First-principles data

| crystal | symmetry | case | theory | remark | result | experimental value |
|---|---|---|---|---|---|---|
| Zn2SeS | P-4m2 | - | HSE | - | formation energy from the elements -0.9 eV atom⁻¹ | - |
| Pb2AgCuS2F2 | P-4m2 | - | r²SCAN | - | formation energy from the elements -1.2 eV atom⁻¹ | - |
| Fe2Co3 | R-3m | - | GGA-PBEsol | - | formation energy from the elements 0.0 eV atom⁻¹ | - |
| SnCd5SeTe5 | Pm | - | r²SCAN | - | average electron effective mass 0.32 m_e | - |
| Li2NiIn | F-43m | - | PET-OMat-S (machine-learned potential) | - | K0 57 GPa | - |
| 33R-silicon carbide | R3m | +2.4% biaxial strain in the (10-10) plane | GGA-PBEsol | - | mh* (harmonic average over directions) 0.638 m_e; E_strain 19.41 meV atom⁻¹; average in-plane normal stress (+ tensile, − compressive) 12.12 GPa | SiC (6H, P63mc): hole mass 1 m_e (p-type, Hall measurements) |
| Ni2AgPb | I4/mmm | - | LDA | doubtful: it includes the strain energy of another functional's geometry | E − E(I4/mmm) 0.21 meV atom⁻¹ | - |
| GdY3Lu4O12 | Pm | - | HSE | - | mh* (harmonic average over directions) 0.882 m_e; maximum site-projected spin moment 6.924 μB | - |
| CrRh4 | I4/m | -2% biaxial strain in the (001) plane | GGA-PBEsol | - | near-Fermi-level density of states (DOS, window half-width ≈ 0.2 eV) 1.104 states/eV per atom; spin polarization ratio near the Fermi energy 11.49 %; maximum site-projected spin moment 1.382 μB; E_strain 14.91 meV atom⁻¹; average in-plane normal stress (+ tensile, − compressive) -9.245 GPa | - |
| Mn2Ni2PdCu | I4/mmm | I4/mmm order with 56% unlike pairs | PET-OMat-S (machine-learned potential) | - | relative energy vs. the I4/mmm ordering with 67% heteroatomic pairs 4.136 meV atom⁻¹ | - |
| CrB-type VB | Cmcm | -1.5% uniaxial strain along [010] | GGA-PBEsol | - | volume 9 Å³/atom | unstrained VB (Cmcm): volume 9.43 Å³/atom (diffraction) |
| SnAu2H8 | P-1 | +1.6% uniaxial strain along [100], other dimensions held | r2SCAN-L | doubtful: the average over energy may be far from the value at the Fermi level itself, and can even change the other way | near-Fermi-level density of states (DOS, window half-width ≈ 0.4 eV) 0.036 states/eV per atom | - |
| LaCoSiP | P4/nmm | on the lattice of LaIrSiP | HSE | - | c13 23.35 GPa; c33 23.23 GPa; c44 26.51 GPa; maximum site-projected spin moment 0.908 μB; isotropic Poisson ratio (VRH) 0.169; polycrystalline P-wave velocity 4.089 km s⁻¹ | - |
| Mg3Al2O6 | R3m | - | MACE-MPA-0 (machine-learned potential) | - | lowest optical phonon frequency at Γ (imaginary shown as negative) 81.15 cm⁻¹ | - |
| SrCa2As2 | P-3m1 | - | r²SCAN | - | formation energy from the elements -1.4 eV atom⁻¹ | - |
| MoWCo4Ni2 | Cmmm | - | r²SCAN | - | maximum first-shell Mo–neighbour separation r_max 2.552 angstrom | - |
| Ta3TiMn8Al4 | Pm-3m | - | rMS-RPBEl | doubtful: it includes the strain energy of another functional's geometry | formation energy from the elements -0.3 eV atom⁻¹ | - |
| CdPt5Pd2 | I4/mmm | - | LDA+SOC | - | near-Fermi-level density of states (DOS, window half-width ≈ 0.2 eV) 1.144 states/eV per atom | - |
| Sr2Au2InGa5 | C2 | - | r²SCAN | - | crystal density 7.833 g cm⁻³; nearest-neighbor distance averaged over all atoms 2.757 angstrom; a-axis lattice constant 6.191 angstrom; b-axis lattice constant 11.34 angstrom; cell parameter along the c axis 6.235 angstrom; interaxial angle β in the conventional cell 90.03 deg | - |
| VPt3Se4Te4 | P3m1 | spins alternating (10-10) planes | rVV10 | - | net spin moment 0.0 μ_B/atom | - |
| TiW2NbCo8 | P3m1 | - | MACE-MPA-0 (machine-learned potential) | - | Voigt–Reuss–Hill shear modulus 79.70 GPa; modulus of elasticity (Hill average) 212.3 GPa; c11 340.7 GPa; c12 159.6 GPa; c13 147.1 GPa; c33 311.7 GPa | - |
| Cs4RbAuO2Te | P4/mmm | - | GGA-PBEsol | - | K0 21 GPa | - |
| TaMo | Fd-3m | on the lattice of WMo | OFR2 | doubtful | Fermi velocity averaged over the Fermi surface 7.333 10⁵ m/s | - |
| half-Heusler TbPtBi | - | - | GGA-PBEsol | - | net spin moment 2.0 μ_B/atom | - |